Within PET-OMat-S (machine-learned potential), Cu1 O8 Pt1 Ru2 in Immm (-0.5% equibiaxial strain in (100)) is found to have a strain energy per atom of 0.532 meV per atom and a mean in-plane stress σ_∥ (positive = tensile) of -1.601 GPa.
Within HSE06, Mg1 S1 Se2 Zn2 in I-4m2 (+3% equibiaxial strain in (100)) is found to have a calculated min. direct gap of 2.658 eV.
alpha-elemental boron in R-3m (pressurized to 10 GPa) was studied in LDA, where its mean atomic volume equals 6.7 Å3/atom. When B (R-3m) at ambient pressure is measured, the volume is 7.32 Å³/atom (diffraction).
Within r²SCAN, Ge2 Si4 Ta3 in C222 is found to have a unit cell dimension a of 4.837 Å, a b-axis length of 8.403 Å, a c of 6.617 Å, a mass per unit volume of 9.883 g/cc and a mean nearest-neighbor separation of 2.569 Å.
Within SCAN, AlNbO4 in Cmmm is found to have an effective mass of electrons of 0.92 m_0.
Within r²SCAN, Cu2 Ru1 W1 in Ama2 (remark: doubtful) is found to have a DOS near E_F (about ±0.2 eV) of 0.634 states/eV per atom.
barium aluminum niobate (Ba2AlNbO6) in Fm-3m (uniaxial [111] strain of +1.2%) was studied in PBEsol, where its lowest optical phonon frequency at Γ (imaginary shown as negative) equals 128.6 1/cm, its average high-frequency dielectric constant equals 4.945, its direction-averaged n(0) equals 2.224 and its birefringence Δn (n_e − n_o) equals 0.005.
Cu3 Ge2 Si1 Y3 in P-62m was studied in HSE06 (remark: without LO-TO splitting), where its highest phonon wavenumber at q = 0 (without LO–TO splitting) equals 270 1/cm.
Within PBEsol, HfNbIn in I4mm is found to have a calculated band-gap energy of 0.00 eV.
Br4 Hf1 I2 Rb2 in C2/m was studied in PET-OMat-S (machine-learned potential) (remark: without LO-TO splitting), where its highest phonon wavenumber at q = 0 (without LO–TO splitting) equals 188 1/cm.
TaSn3S5Se3 in Pm (on the lattice of VSn3S5Se3) was studied in rVV10, where its mean nearest-neighbor separation equals 2.577 Å and its ⟨d⟩ from the Ta site to its 6 NNs equals 2.568 Å.
Ge3 Se2 Sn3 Te4 in C2/m was studied in PBEsol, where its E_f equals -0.22 eV/atom.
Al3 In1 S2 Si2 in C2 was studied in r²SCAN (remark: doubtful), where its hole effective mass (harmonic mean over directions) equals 0.655 m_0.
NaAuF6 in R-3m (at 1.5 GPa) was studied in HSE06, where its unit cell dimension a equals 7.388 Å, its c equals 6.848 Å, its mass per unit volume equals 5.139 g/cc, its mean nearest-neighbor separation equals 1.993 Å and its ⟨d⟩ from the Au site to its 6 NNs equals 1.890 Å.
Within v2-sregTM, ZnSc2O4 in Fd-3m is found to have a hole effective mass (harmonic mean over directions) of 0.962 m_0.
In2SeS in P3m1 was studied in HSE06+D3, where its lowest optical phonon frequency at Γ (imaginary shown as negative) equals 13.22 1/cm.